DFT results

Compound  Symmetry  System  experiment  Method  Remark  Result
the aqueous equilibrium [Zn(NH3)(H2O)5]²⁺ + NH3 ⇌ [Zn(NH3)2(H2O)4]²⁺ + H2O  -  -  -  ωB97M-V/SMD//B3LYP-D4 with 12 explicit outer waters  this method missed its lab check; the method's mean absolute error on like measurements is 1.8 log units  decadic logarithm of the complexation constant at 25 °C 3.4; standard Gibbs free energy of reaction at 25 °C -19.2 kJ/mol
V(NMe2)4 adsorbed on α-cristobalite SiO2(101) with 4.9 single silanols per nm²  -  coverage 0.61 per nm², intact  -  r²SCAN+rVV10  this method missed its lab check; at best metastable, as a reacted form is lower in r2SCAN+rVV10  adsorption energy E_ads (negative = exothermic) -0.98 eV
gas-phase dissociative electron attachment e⁻ + GeMeCl3 → GeCl3 + CH3⁻  -  -  -  PBE0-D3(BJ)//ωB97X-D3(BJ)  not checked against measurements  minimum energy thermochemically required for the reaction at 0 K 3.32 eV
TiN (100), bare  -  reaction RuO4 → RuO3* + O* at a full inhibitor layer of HCOOH (bound by HCOOH → CHO2* + ½ H2; 5.6 per nm²), 1.78 nm² cell, gas at 10 Pa  -  transition-state theory on rev-vdW-DF2//r²SCAN+rVV10  not checked against measurements; a product has no bond to the surface, and might desorb; its electronic state is in doubt; the adsorbed precursor is ionized, so this holds only at about one per cell; the product can fall back, so it assumes a further step that takes 1 s; with estimated vibrations  log10 of the net rate per site in s⁻¹ at 150 °C, ignoring competing reactions -16.0; log10 of the net rate per site in s⁻¹ at 250 °C, ignoring competing reactions -15.4; log10 of the net rate per site in s⁻¹ at 350 °C, ignoring competing reactions -15.0
beta-Si₃N₄  -  N monovacancy complexed with O at the N position (V_N–O_N), charge -1, spin 1/2, on the N site with 3 Si at a mean 1.73 Å and the N site with 3 Si at a mean 1.74 Å, about Cs symmetry, nucleus: N with 3 Si at 1.72 to 1.74 Å, 3.77 Å from the atom with the most spin, mean of 2 alike  -  PBEsol on HSE06 geometries  -  isotropic hyperfine parameter A_iso of ¹⁴N 2.12 MHz; dipolar hyperfine coupling T of ¹⁴N (A∥ = A_iso + 2T) 0.58 MHz; ¹⁴N nuclear quadrupole coupling constant -2.17 MHz; atomic spin population (Voronoi partitioning) 0.017 electrons
Si(100)-(2×1), with one H on each dimer atom  -  reaction AsH3 → AsH2* + H* (opening one of the surface's Si-Si bonds), 1.18 nm² cell  -  r²SCAN+rVV10  not checked against measurements  energy change of reaction from isolated reactants to adsorbed products -0.45 eV
monoclinic As₂Se₃  No. 14  Sn at the As position (Sn_As), on the 4e site with 3 Se neighbours at a mean 2.42 Å  -  r²SCAN+rVV10 with HSE06 band edges  a charge may not be stable; this method missed its lab check  ε(0/+1) − E_v 0.62 eV; E_c − ε(0/+1) 1.37 eV; ε(-1/0) − E_v 0.82 eV; E_c − ε(-1/0) 1.18 eV
wurtzite Al₀.₆₇Sc₀.₃₃N(0001) capacitor with short-circuited Pt(111) electrodes  -  8 cation planes thick, ordered alloy with zigzag chains of the rarer cation, fcc Pt strained to fit the film, abrupt single-domain model, with Si in place of all the outermost cations at its top interface, polarized away from the top interface  -  RPBE on r²SCAN+rVV10 geometries  the same calculation in HSE06 missed its lab check  φ_Bn at the interface where P points from the electrode into the film 1.55 eV; electron barrier height for polarization directed toward the interface 1.89 eV; Φ_p (P pointing away from the interface) 1.29 eV; hole Schottky barrier height with polarization pointing toward the interface 0.96 eV
single Ru adatom on Co(0001) with 0.25 ML Si substituted into the top layer  -  -  -  RPBE  not checked against measurements; the added element's arrangement is assumed  activation energy for adatom hopping along the easiest direction 0.404 eV
MAX-phase Mo₂GaC  -  -  a = 3.01, c = 13.18 Å (powder)  DFT (r2SCAN)  -  lattice parameter along the a axis 3.059 Å; c 13.071 Å
low-density amorphous InGaZnO₄ (5.53 g/cm³)  -  O atom (bonded to 3 In at 2.06 to 2.18 Å), defect-free, quenched sample 3  -  r²SCAN with semicore states  such values missed their lab check; a learned potential made the glass  oxygen-17 quadrupolar coupling C_Q 4.10 MHz
the gas-phase dissociation CrBr⁺ → Cr + Br⁺  -  -  -  ωB97M-V//ωB97X-D3(BJ)  not checked against measurements; includes a large, rough spin-orbit shift  energy of dissociation at 0 K 6.83 eV